germanium disulfide [P4₂/nmc] / r2SCAN+D4 / volume: 22.4 Å³ per atom [experiment: GeS2 (I-42d): volume = 22.88 Å³/atom (diffraction)]
ZrAl3-type Pd3In [I4/mmm] / r²SCAN / volume: 16.0 Å³ per atom
Cu3 La2 Pt1 [Fmmm] / r²SCAN / volume: 21.1 Å³ per atom
Au4 Ca1 Pd2 [I4/mmm] / r²SCAN / volume: 18.5 Å³ per atom
F1 Sb1 Se2 Sr1 [P4/nmm] / optB86b-vdW / volume: 24.1 Å³ per atom
O4 Th1 Ti1 [I4₁/amd] / r²SCAN / volume: 14.9 Å³ per atom
LaRu2Al2B [P4/mmm] / r²SCAN / volume: 16.8 Å³ per atom [experiment: volume = 16.73 Å³/atom (295 K, diffraction)]
TiSBr [Pmmn] / rev-vdW-DF2 / volume: 21.3 Å³ per atom
Ag1 O6 V2 [P-1] / r²SCAN / volume: 11.6 Å³ per atom
C3 N4 Ti8 [I4/mmm] / r²SCAN / volume: 10.3 Å³ per atom
scheelite-type LuVO4 [I41/a] / r²SCAN / volume: 11.3 Å³ per atom [experiment: LuVO4 (I41/amd): volume = 12.80 Å³/atom (298 K, diffraction)]
Ag1 Li3 Mg8 [C2/m] / r²SCAN / volume: 20.1 Å³ per atom
Cs4 F6 Mg1 [R-3c] / r2SCAN+rVV10 / volume: 21.5 Å³ per atom
Ge1 Ni1 Pt2 [P4/mmm] / r²SCAN / volume: 13.9 Å³ per atom
CuSn2 [Fm-3m] / r²SCAN / volume: 22.1 Å³ per atom
Mo1 N2 Y1 [C2/m] / r²SCAN / volume: 11.8 Å³ per atom
In3 O4 [Fd-3m] / HSE06 / volume: 14.1 Å³ per atom
In5 Rh3 Y2 [Cmc2₁] / r²SCAN / volume: 21.0 Å³ per atom
Ba1 In2 Te4 [Cccm] / HSE06 / volume: 38.8 Å³ per atom
Mo4 Nb5 Ta2 [C2/m] / r²SCAN / volume: 17.0 Å³ per atom
DyTiSi [P4/nmm] / r²SCAN / volume: 20.5 Å³ per atom
alpha-zirconium molybdate / r2SCAN+rVV10 / volume: 15.3 Å³ per atom [experiment: ZrMo2O8 (C2/c): volume = 13.00 Å³/atom (diffraction)]
SrMn2P2 [I4/mmm] / r2SCANh / volume: 20.4 Å³ per atom
Bi1 Pd5 Se2 [I4/mmm] / vdW-DF3-opt2 / volume: 18.9 Å³ per atom
O1 Sc2 Ti6 [P-3m1] / r²SCAN / volume: 17.0 Å³ per atom
Ca3 Mo2 O7 [Cmc2₁] / r²SCAN / volume: 12.6 Å³ per atom
Na2Gd2Ti3O10 [I4/mmm] / r2SCAN+U / volume: 12.1 Å³ per atom
Ag2CdSnSeS3 [Pc] / r2SCAN+rVV10 / volume: 25.0 Å³ per atom
ferric titanate [C2/c] / r²SCAN / volume: 10.3 Å³ per atom [experiment: volume = 10.43 Å³/atom (diffraction)]
Se1 Ta1 Ti1 [P4/nmm] / r²SCAN / volume: 19.1 Å³ per atom
Mo1 Rh5 [P-62m] / r²SCAN / volume: 13.9 Å³ per atom
NiAs-type chromium antimonide [P6₃/mmc] / revTPSS / volume: 19.9 Å³ per atom [experiment: volume = 19.88 Å³/atom (diffraction)]